First-principles data

MACE-MPA-0 (machine-learned potential) run on Cd2MgCaSr2Sb2As2 in Cm finished: Hill-averaged shear modulus G_H = 22.29 GPa, E_Hill = 56.32 GPa, largest normal-mode wavenumber at the simulation cell's Brillouin-zone center = 212.8 cm^-1, VRH Poisson's ratio = 0.264, v_L (polycrystal) = 3.705 km s⁻¹, polycrystalline shear wave velocity = 2.099 km s⁻¹
PET-OMat-S (machine-learned potential) run on Pt2YGe in P63/mmc finished: Hill-averaged shear modulus G_H = 44.99 GPa, E_Hill = 121.5 GPa, C11 = 203.6 GPa, C12 = 145.0 GPa, C13 = 82.19 GPa, C33 = 204.9 GPa
PET-OMat-S (machine-learned potential) run on SrCaMgGa7 in P-4m2, 2 + 2 superlattice finished: Hill-averaged shear modulus G_H = 24.07 GPa, E_Hill = 61.58 GPa, C11 = 74.31 GPa, C12 = 36.03 GPa, C13 = 25.55 GPa, C33 = 95.48 GPa
MACE-MPA-0 (machine-learned potential) run on RhMnAu2S4 in P2, 1 + 1 superlattice finished: Hill-averaged shear modulus G_H = 24.67 GPa, E_Hill = 65.42 GPa, largest normal-mode wavenumber at the simulation cell's Brillouin-zone center = 345.4 cm^-1, VRH Poisson's ratio = 0.326, v_L (polycrystal) = 3.565 km s⁻¹, polycrystalline shear wave velocity = 1.812 km s⁻¹
PET-OMat-S (machine-learned potential) run on TaMnO2F4 in P4/mmm, 1 + 1 superlattice finished: Hill-averaged shear modulus G_H = 55.61 GPa, E_Hill = 143.7 GPa, C11 = 264.1 GPa, C12 = 26.82 GPa, C13 = 19.85 GPa, C33 = 391.3 GPa
PET-OMat-S (machine-learned potential) run on YLuNi4Sb2 in P-3m1, 2 + 2 superlattice finished: Hill-averaged shear modulus G_H = 49.35 GPa, E_Hill = 129.3 GPa, VRH Poisson's ratio = 0.310, v_L (polycrystal) = 4.487 km s⁻¹, polycrystalline shear wave velocity = 2.354 km s⁻¹, Debye temperature from elastic constants = 303.1 K
SevenNet-0 (machine-learned potential) run on Mg4CdZnTi2 in P4/mmm, 1 + 1 superlattice (remark: not the ground state) finished: Hill-averaged shear modulus G_H = 14.29 GPa, E_Hill = 39.57 GPa, C11 = 68.28 GPa, C12 = 60.70 GPa, C13 = 46.33 GPa, C33 = 70.62 GPa
MACE-MPA-0 (machine-learned potential) run on CoAgPtNiAl4 in Pmm2, 2 + 2 superlattice finished: Hill-averaged shear modulus G_H = 51.90 GPa, E_Hill = 140.3 GPa, VRH Poisson's ratio = 0.352, v_L (polycrystal) = 5.287 km s⁻¹, polycrystalline shear wave velocity = 2.529 km s⁻¹, Debye temperature from elastic constants = 355.4 K
rigid-ion Morse (force field) run on rutile germania finished: Hill-averaged shear modulus G_H = 164.2 GPa, E_Hill = 412.4 GPa, C11 = 435.1 GPa, C12 = 184.0 GPa, C13 = 184.4 GPa, C33 = 576.7 GPa; vs measured: shear modulus 150 GPa (tetragonal, isotropic average), Young's modulus 378 GPa (tetragonal, isotropic average), C11 337.2 GPa (single crystal, ultrasonics), C12 188.2 GPa (rutile structure, 298 K), C13 187.4 GPa (rutile structure, 298 K), C33 599.4 GPa (rutile structure, 298 K)
PET-OMat-S (machine-learned potential) run on Ga3RhCoMg2 in Cm, 1 + 1 superlattice finished: Hill-averaged shear modulus G_H = 36.80 GPa, E_Hill = 95.94 GPa, largest normal-mode wavenumber at the simulation cell's Brillouin-zone center = 282.2 cm^-1, VRH Poisson's ratio = 0.303, v_L (polycrystal) = 4.639 km s⁻¹, polycrystalline shear wave velocity = 2.464 km s⁻¹
SevenNet-0 (machine-learned potential) run on Co4Y2SiGe in Amm2, 1 + 1 superlattice finished: Hill-averaged shear modulus G_H = 48.64 GPa, E_Hill = 130.3 GPa, largest normal-mode wavenumber at the simulation cell's Brillouin-zone center = 372.4 cm^-1, VRH Poisson's ratio = 0.339, v_L (polycrystal) = 5.457 km s⁻¹, polycrystalline shear wave velocity = 2.691 km s⁻¹
MACE-MPA-0 (machine-learned potential) run on Gd3InO in Pm-3m finished: Hill-averaged shear modulus G_H = 45.29 GPa, E_Hill = 115.7 GPa, C11 = 144.8 GPa, C12 = 57.84 GPa, C44 = 46.54 GPa, largest normal-mode wavenumber at the simulation cell's Brillouin-zone center = 315.6 cm^-1